rhombohedral TeO3 (No. 167), substitutional Zr on the Te site (Zr_Te), on 1 of 8 sublattice sites | r²SCAN-L (remark: doubtful: it includes the strain energy of another functional's geometry) | substitutional energy: -4.47 eV
tetragonal W2B (No. 140), substitutional Sr on the W site (Sr_W), on 1 of 16 sublattice sites | HSE06 | substitutional energy: 6.23 eV
Cu3AsS4 (I-42m), Se substituting for Cu (site 1 of 2), 1 in 12 | r²SCAN | DOS near EF (about ±0.4 eV): 0.387 states/eV per atom
orthorhombic CaPd2Sb (No. 62) | PBEsol | DOS near EF (about ±0.4 eV): 0.324 states/eV per atom
hexagonal MnAu2Al (No. 194), neutral antisite Al on the Mn sublattice (Al_Mn), calculated in a cell of 32 atoms | OFR2 | DOS near EF (about ±0.4 eV): 0.320 states/eV per atom | spin polarization ratio near the Fermi energy: -17.92 % | total spin magnetic moment of the cell: 30.8 μ_B | max. atomic spin moment ms: 4.165 μ_B
tetragonal NpFe2Ge2 (No. 139) | PBEsol (remark: doubtful) | a-axis lattice constant: 3.963 angstrom | unit-cell parameter c: 9.726 angstrom | density: 10.74 g/cm³ | mean nearest-neighbour distance: 2.458 angstrom | min. internuclear distance: 2.305 angstrom; vs experiment: a = 3.918 Å (ThCr2Si2 type)
cubic Fe3Si (No. 225) | LDA | DOS near EF (about ±0.4 eV): 1.036 states/eV per atom | spin polarization ratio near the Fermi energy: 14.09 % | max. atomic spin moment ms: 2.423 μ_B; vs experiment: ordered moment = 1.35 μB (DO3 ordered, for Fe, polarized neutron diffraction)
tetragonal Y4ZnAl3 (No. 123) | PBEsol | K0: 68 GPa
Pd2Au6Al (C2/m), (110) surface, 5.8 Å film | r²SCAN (remark: doubtful) | DOS near EF (about ±0.2 eV): 0.290 states/eV per atom
Zr2InN (P63/mmc), C substituting for N, 1 in 8 | PBEsol | DOS near EF (about ±0.4 eV): 0.395 states/eV per atom
delafossite YCuO2 (No. 166), substitutional Rh on the Cu site (Rh_Cu), on 1 of 7 sublattice sites | r²SCAN | substitutional energy: 1.85 eV
tetragonal BaWO4, substitutional Na on the W site (Na_W), on 1 of 8 sublattice sites | r²SCAN (remark: doubtful) | substitutional energy: 14.03 eV
hexagonal SrAgP (No. 194), (11-20)-oriented surface, d_slab = 6.5 Å | HSE06 | theoretical bandgap: 0.67 eV
trigonal Cd3Hg3S4Se2 (No. 156), neutral S vacancy defect (Vac_S) (site 1 of 4), 36-atom host supercell, chemical potentials taken from the elemental phases | HSE06 (remark: doubtful: it includes the strain energy of another functional's geometry) | E_form: 1.62 eV
monoclinic MgO8Cl2 (No. 14), substitutional Se on the Cl site (Se_Cl), on 1 of 8 sublattice sites | r²SCAN+D3(BJ)-ATM (remark: doubtful: the cell isn't fully relaxed) | total spin magnetic moment of the cell: 1 μ_B | max. atomic spin moment ms: 0.642 μ_B
monoclinic Ag4CuAl3 (No. 10), (110)-oriented surface, d_slab = 7.4 Å | LDA (remark: doubtful: it includes the strain energy of another functional's geometry) | surface formation energy: 1.14 J/m^2
tetragonal NaZnHgGaO4 (No. 82) | LDA | harmonic mean of the directional hole effective masses: 0.481 mₑ | E_mix (ref. NaHg2GaO4 and NaZn2GaO4, both I-42m): -16.64 meV per atom
tetragonal Ba2AuGa3Ge4 (No. 115), neutral Ga vacancy defect (Vac_Ga) (5-fold site), calculated in a cell of 40 atoms | r²SCAN | average nearest-neighbor outward relaxation at the defect site: -0.023 angstrom | maximum host-atom displacement: 0.078 angstrom
tetragonal Nb2PtSi2 (No. 127), neutral Si vacancy defect (Vac_Si), 30-atom host supercell, chemical potentials taken from the elemental phases | optB86b-vdW (remark: doubtful: it includes the strain energy of another functional's geometry) | E_form: 1.64 eV
tetragonal SnPbSeTe (No. 119) | r²SCAN (remark: doubtful: the cell and its end members may not have kept one structure) | E_mix (ref. Pb2SeTe and Sn2SeTe, both I41/amd): 6.628 meV per atom
orthorhombic RuAl2 (No. 70), substitutional Cd on the Ru site (Cd_Ru), on 1 of 8 sublattice sites | r²SCAN | a-axis lattice constant: 4.739 angstrom | b: 8.067 angstrom | unit-cell parameter c: 8.916 angstrom | average nearest-neighbor distance at the 10-coordinate dopant site: 2.743 angstrom | relative change in mean atomic volume: 3.343 %
tetragonal SrPt2Zn4 (No. 136), neutral Sr self-interstitial (Sr_i), calculated in a cell of 28 atoms | r²SCAN+SOC | DOS near EF (about ±0.4 eV): 0.277 states/eV per atom
monoclinic NbPt2Pd6 (No. 12), (001)-oriented surface, d_slab = 17.7 Å | r²SCAN | surface formation energy: 1.61 J/m^2
cubic Mn2CoZn (No. 216), (110)-oriented surface, d_slab = 4.0 Å | HSE06 (remark: doubtful) | vacuum work function: 3.83 eV